HSE06 gives body-centered tetragonal indium a D(E) averaged from about 0.4 eV below to about 0.4 eV above EF of 0.385 states/eV per atom.
PBEsol predicts that MgTiO3 (magnesium metatitanate) (space group Cmcm, no. 63) has a volume of 9.6 Å³ per atom. Experiment gives MgTiO3 (R-3) a volume of 10.26 Å³/atom (diffraction).
GFN1-xTB (tight binding) gives NbSe2 (niobium diselenide) (space group P6_3mc, no. 186) a D(E) averaged from about 0.4 eV below to about 0.4 eV above EF of 0.998 states/eV per atom.
HSE06 predicts that ordered Cs0.5Rb0.5BrCl2 (space group R-3m, no. 166) (2/2 superlattice) has an E_form of -1.11 eV per atom.
r2SCAN gives USbTe (space group P4/nmm, no. 129) a calculated bandgap energy of 0.00 eV. Experimentally, it has a band gap of 0 eV (a metal, no gap).
v2-sregTM predicts that a two-dimensional (2D) nanosheet of TaNbCSe2 (bilayer, parallel stacking, Se over Nb) (remark: doubtful) has an E_vac − EF of 5.13 eV.
MS-PBEl predicts that TiTaBi (space group P4/nmm, no. 129) (remark: doubtful: it includes the strain energy of another functional's geometry) has an E_form of 0.05 eV per atom.
r2SCAN gives WC-type ruthenium monoboride a volume of 10.1 Å³ per atom.
rev-vdW-DF2 gives VSeS (space group P-3m1) (4 + 4 superlattice) a D(E) averaged from about 0.4 eV below to about 0.4 eV above EF of 0.632 states/eV per atom, a near-EF spin polarization of 4.87 % and a maximum spin magnetic moment on a single atom of 0.560 μB.
SevenNet-0 (machine-learned potential) gives KNaIn2As2 (space group P21/m) (2 + 2 superlattice) a volume of 30.3 Å³ per atom.
HSE06 predicts that Yb4Bi2O (space group I4/mmm, no. 139) (remark: 4f levels left out) has a calculated bandgap energy of 0.97 eV.
PBEsol predicts that AgInSeS (space group R-3m, no. 166) (2/2 superlattice) has a compression modulus of 79 GPa.